Simulation summary

Q: What does SCAN+rVV10 give for MnSnF6 (space group P-1) (on the lattice of CuSnF6)?
A: The maximum spin magnetic moment on a single atom is 4.615 Bohr magnetons.

Q: What does HSE06+D3(BJ) give for CuCl3 (space group C2/m) (remark: not the ground state)?
A: The maximum spin magnetic moment on a single atom is 0.826 Bohr magnetons.

Task: estimate the r2SCAN+D3(BJ) result for Br$_{4}$O$_{4}$Sc$_{3}$V (space group Fmm2) (1.5 GPa).
Answer: maximum spin magnetic moment on a single atom 1.634 Bohr magnetons

Q: What does PBEsol+SOC give for MnNb2O6 (space group C2/m)?
A: The maximum spin magnetic moment on a single atom is 4.466 Bohr magnetons and the max. abs. orbital moment on a single atom is 0.001 Bohr magnetons.

Q: What does LDA give for O (space group P42/mnm)?
A: The maximum spin magnetic moment on a single atom is 0.973 Bohr magnetons.

Q: What does HSE06 give for MnNiO$_{6}$Pd (space group P312)?
A: The maximum spin magnetic moment on a single atom is 2.801 Bohr magnetons.

Task: estimate the HSE06 result for AlO$_{3}$Ti (space group R-3) (in the TiRuO$_{3}$ lattice).
Answer: maximum spin magnetic moment on a single atom 0.779 Bohr magnetons

Q: What does r²SCAN give for F$_{6}$NiSn (space group R-3) (uniaxial strain ∥ [0001]: -3%)?
A: The maximum spin magnetic moment on a single atom is 1.772 Bohr magnetons, the E$_{strain}$ is 2.211 meV/atom and the longitudinal stress in uniaxial tension (+) or compression (−) is -1.750 GPa.

Q: What does r²SCAN give for F$_{6}$MoSr (space group C2/m) (biaxially strained by +1.5% in the (100) plane) (remark: doubtful: it relaxed to a cell whose proportions differ from the given one's by over 8%)?
A: The maximum spin magnetic moment on a single atom is 1.240 Bohr magnetons, the E$_{strain}$ is 2.403 meV/atom and the ⟨σ$_{∥}$⟩ (tension positive) is 1.749 GPa.

Task: estimate the r2SCAN+rVV10 result for Ag2MnSnSe4 (space group I-42m) (on the lattice of Ag2CdSnSe4).
Answer: maximum spin magnetic moment on a single atom 4.457 Bohr magnetons

Task: estimate the LDA+U result for Ba2ErPO6 (space group Fm-3m).
Answer: maximum spin magnetic moment on a single atom 2.934 Bohr magnetons

Q: What does WC give for CaF$_{6}$InV (space group P312) (uniaxial strain ∥ [0001]: -1.5%)?
A: The maximum spin magnetic moment on a single atom is 1.808 Bohr magnetons.

Task: estimate the HSE06 result for NiGeO3 (space group R3c) (remark: not the ground state).
Answer: maximum spin magnetic moment on a single atom 1.730 Bohr magnetons

Q: What does HSE06 give for MnO$_{4}$Pt (space group P-1)?
A: The maximum spin magnetic moment on a single atom is 3.138 Bohr magnetons.

Q: What does HSE03 give for Cl$_{3}$RbV (space group P6$_{3}$/mmc) (remark: not the ground state; doubtful: it relaxed to a cell whose proportions differ from the given one's by over 8%)?
A: The maximum spin magnetic moment on a single atom is 2.637 Bohr magnetons.
In experiments on it, the ordered moment is 2.31 μB (for V, extrapolated to 0 K, by neutron scattering).

Q: What does vdW-DF-cx give for O$_{4}$Rb$_{4}$Ru (space group C2/m) (strained +2.25% in shear between [100] and [010])?
A: The maximum spin magnetic moment on a single atom is 1.234 Bohr magnetons.